MgGeN<sub>2</sub> (magnesium germanium nitride) (space group R3m) was studied in GW (G₀W₀@PBE), where its calculated band gap equals 1.34 eV. Experimentally, MgGeN2 (Pna21) has a band gap of 4.28 eV (film, optical transmittance).
Within HSE06@PBE, α-Ga2O3 (space group R-3c) (-1.5% biaxial strain in the (11-20) plane) is found to have a calculated band gap of 4.14 eV. When unstrained Ga2O3 (α, corundum, R-3c) is measured, the band gap is 5.1 eV.